First-principles data

Q: What does rVV10 give for CaPb2I6 (space group C2/m, monoclinic)?
A: The volume per atom is 42 Å³/atom.

Task: estimate the DFT-PBEsol result for Zn2SiO4 (space group I-42m, tetragonal) (under an applied pressure of 6 GPa).
Answer: volume per atom 12 Å³/atom
In the lab, Zn2SiO4 (R-3) at ambient pressure shows a volume of 12.42 Å³/atom (diffraction).

Q: What does DFT-PBEsol give for ScAlO3 (space group R-3c, rhombohedral)?
A: The volume per atom is 9 Å³/atom.
Experimentally, ScAlO3 (Pnma) has a volume of 9.30 Å³/atom (283 K, diffraction).

Q: What does r2SCAN+D3(BJ) give for KLuS2 (space group P-3m1, trigonal)?
A: The volume per atom is 25 Å³/atom.
Experimentally, KLuS2 (R-3m) has a volume of 24.61 Å³/atom (301 K, diffraction).

Task: estimate the r2SCAN+SOC result for Zr2NbMo5 (space group C2/m, monoclinic).
Answer: volume per atom 17 Å³/atom

Q: What does DFT-HSE06 give for ordered In0.6Al0.4As0.2Sb0.8 (space group R3m, rhombohedral)?
A: The volume per atom is 31 Å³/atom.

Q: What does vdW-DF2 give for TiSi2O6 (space group P-31m)?
A: The volume per atom is 9 Å³/atom.

Task: estimate the DFT-r2SCAN result for chalcopyrite-type CuPN2 (+1.6% strain applied along the [001] axis).
Answer: volume per atom 10 Å³/atom

Task: estimate the SG4 result for Pb2SnS3 (space group Immm, orthorhombic) (+1% (010) biaxial strain).
Answer: volume per atom 25 Å³/atom

Task: estimate the N12 result for PtNiSi (space group P3m1, trigonal) (+2.4% strain applied along the [1-100] axis) (remark: doubtful: it relaxed to a cell whose proportions differ from the given one's by over 8%).
Answer: volume per atom 13 Å³/atom

Task: estimate the DFT-PBEsol result for Ca2FeO3 (space group Immm).
Answer: volume per atom 12 Å³/atom

Q: What does DFT-PBEsol give for Sc5Nb2O12 (space group C2/m) (-0.5% biaxial strain in the (100) plane)?
A: The volume per atom is 11 Å³/atom.

Task: estimate the DFT-r2SCAN result for PbV2O6 (space group C2/m, monoclinic).
Answer: volume per atom 15 Å³/atom

Q: What does DFT-PBEsol give for Cd2PbSe2S2 (space group Fmm2)?
A: The volume per atom is 27 Å³/atom.

Q: What does DFT-PBEsol give for Ba3MoSe6 (space group C2/m, monoclinic)?
A: The volume per atom is 29 Å³/atom.

Task: estimate the PET-MAD-S 1.6 (machine-learned potential) result for LaLuO3 (space group Pnma, orthorhombic) (-1% (001) biaxial strain).
Answer: volume per atom 14 Å³/atom

Q: What does DFT-r2SCAN give for Li2O (space group P42/mnm, tetragonal) (initially P42/mnm)?
A: The volume per atom is 9 Å³/atom.
Experimentally, Li2O (Fm-3m) has a volume of 8.18 Å³/atom (diffraction).

Task: estimate the DFT-PBEsol result for Zn2GaPN4 (space group I-4) (+3% biaxial strain in the (001) plane).
Answer: volume per atom 11 Å³/atom

Task: estimate the DFT (LDA) result for CaMgAl (space group P-62m).
Answer: volume per atom 24 Å³/atom

Task: estimate the DFT-PBEsol result for KCuS (space group P-6m2, hexagonal).
Answer: volume per atom 21 Å³/atom

Task: estimate the r2SCAN+rVV10 result for NbCo2B4 (space group Immm).
Answer: volume per atom 8 Å³/atom

Task: estimate the rev-vdW-DF2 result for TiNb2WN4 (space group Pmm2, orthorhombic).
Answer: volume per atom 10 Å³/atom

Q: What does PET-OMAD-S (machine-learned potential) give for La2STeH2 (space group P-3m1, trigonal)?
A: The volume per atom is 20 Å³/atom.

Q: What does DFT-HSE06 give for Ca2CuO3 (space group Immm, orthorhombic) (-2% strain applied along the [100] axis)?
A: The volume per atom is 12 Å³/atom.
In the lab, unstrained Ca2CuO3 (Immm) shows a volume of 12.56 Å³/atom (diffraction).

Q: What does DFT-r2SCAN give for zinc blende BN (+1% strain applied along the [001] axis)?
A: The volume per atom is 6 Å³/atom.
In experiments on unstrained BN (F-43m), the volume is 5.91 Å³/atom (diffraction).

Task: estimate the AM05 result for ordered In0.4Ga0.4Al0.2P (space group R3m, rhombohedral).
Answer: volume per atom 22 Å³/atom

Q: What does DFT-r2SCAN give for CuAu-type NbIr (-0.5% strain applied along the [100] axis)?
A: The volume per atom is 16 Å³/atom.
Experimentally, unstrained NbIr (P4/mmm) has a volume of 15.66 Å³/atom (diffraction).

Q: What does DFT-PBEsol give for Hf3CuAl3Si2 (space group P-62m)?
A: The volume per atom is 16 Å³/atom.

Task: estimate the Tersoff (force field) result for ordered Ge0.3Si0.7 (space group Imm2, orthorhombic).
Answer: volume per atom 21 Å³/atom

Q: What does PET-OMAD-S (machine-learned potential) give for Hg3SeTe2 (space group I-4m2) (-1.5% uniaxial strain along [100])?
A: The volume per atom is 33 Å³/atom.

Q: What does OFR2 give for Mg2Sc2Pd (space group I4/mmm, tetragonal)?
A: The volume per atom is 21 Å³/atom.

Q: What does DFT-HSE06 give for CaGeF6 (space group Fm-3m, cubic)?
A: The volume per atom is 17 Å³/atom.